When cubic LiK2SbI6 in Fm-3m is calculated with r2SCAN, the energy of formation is -1.18 eV/atom.
When trigonal In3P2Sb in P3m1 (-2% (0001) biaxial strain) is calculated with PBEsol, the volume is 27.3 Å³/atom.
When hexagonal MgCsCl3 in P63/mmc (-4.5% (0001) biaxial strain) is calculated with LDA, the lowest optical phonon at the zone centre (negative if imaginary) is 47.93 cm⁻¹.
We ran MACE-MPA-0 (machine-learned potential) on rhombohedral ScNaPBr in R3m and found that its shear modulus (Hill average) is 20.20 GPa, its Young's modulus (Hill average) is 51.07 GPa, its elastic constant C11 is 77.53 GPa, its elastic constant C12 is 23.63 GPa, its elastic constant C13 is 17.12 GPa and its elastic constant C33 is 58.65 GPa.
We ran PET-OMAD-S+D3(BJ) (machine-learned potential) on tetragonal AlCuSi2N4 in I-4 and found that its bulk modulus is 235 GPa.
We ran PBE on trigonal TiVHfN3 in P3m1 (in the HfZrTiN3 lattice) and found that its density of states within about 0.2 eV of the Fermi level is 0.556 states/eV per atom.
We ran MACE-MPA-0 (machine-learned potential) on Hf2ZrSnO8 in Pmm2 and found that its lowest optical phonon at the zone centre (negative if imaginary) is -84.31 cm⁻¹.
We ran PBE on spinel Cr2FeS4 in Fd-3m (at 5 GPa) and found that its calculated band gap is 0.00 eV.
We ran PBE on rhombohedral Zn3Mg4O7 in R3m and found that its volume is 9.9 Å³/atom.
We ran rigid-ion Morse (force field) on tetragonal ZrO2 (-1.5% (110) biaxial strain) (remark: doubtful) and found that its volume is 10.7 Å³/atom. When unstrained ZrO2 (P42/nmc) is measured, the volume is 11.16 Å³/atom (diffraction).
When rhombohedral C in R-3m (-2% (0001) biaxial strain) is calculated with rev-vdW-DF2, the strain normal to the (0001) plane is -0.540 %.
We ran WC on orthorhombic MoZr2HfB8 in Pmmm and found that its density of states within about 0.4 eV of the Fermi level is 0.247 states/eV per atom.
We ran GW (G0W0@PBE) on cubic WO3 (-1.5% [111] uniaxial strain) and found that its calculated smallest direct gap is 1.974 eV. Experimentally, unstrained WO3 (P21/c) has a smallest direct gap of 3.5 eV (direct optical gap, photoelectrochemical).
When orthorhombic Ta2S5 in Cmmm is calculated with r²SCAN+rVV10, the density of states within about 0.2 eV of the Fermi level is 0.503 states/eV per atom.
When rhombohedral GaTe in R3m is calculated with PBE+D3(BJ), the energy of formation is -0.31 eV/atom. Experiment gives GaTe (C2/m) a formation enthalpy of -78.8 kJ/mol (298 K, calorimetry).
When KGdCo2O6 in P4/mmm is calculated with PBEsol, the net moment is 1.11 μB/atom.
We ran PBEsol on orthorhombic Zn2PbSe3 in Immm and found that its energy of formation is -0.39 eV/atom.
We ran PBE+D3(BJ) on trigonal SnSeTe in P3m1 (at 2 GPa) and found that its volume is 26.2 Å³/atom.
We ran revTPSS on hexagonal CoFe2Mn in P-6m2 (remark: doubtful) and found that its net moment is 0.69 μB/atom.
We ran SCAN on NiAs-type MoN in P63/mmc and found that its mean Fermi velocity is 7.392 10⁵ m/s.
We ran LAK on tetragonal ZnCdMg2O4 in P4/mmm (under biaxial strain of +2% in the (110) plane, other dimensions fixed) and found that its calculated band gap is 1.08 eV.
When Nb2TiVSe8 in C2/m (+0.75% biaxial strain in the (001) plane) is calculated with r2SCAN, the density of states within about 0.4 eV of the Fermi level is 0.440 states/eV per atom, the spin polarisation near the Fermi level is 54.42 % and the largest spin moment on one atom is 1.847 μB.
We ran PBE+U on cubic SnSiO4 in F-43m and found that its calculated smallest direct gap is 2.791 eV.
We ran WC on α-Ti and found that its density of states within about 0.2 eV of the Fermi level is 1.064 states/eV per atom and its mean Fermi velocity is 2.592 10⁵ m/s.